[MS-B86bl] Fe5Mn3 (I4/mmm) (remark: doubtful: it includes the strain energy of another functional's geometry): formation enthalpy = 0.10 eV atom⁻¹
[evGW0@PBEsol] RhTeCl (C2/m, monoclinic): calculated bandgap = 1.22 eV [experimental value: band gap 0.7 eV (295 K, transmission EELS excitation onset)]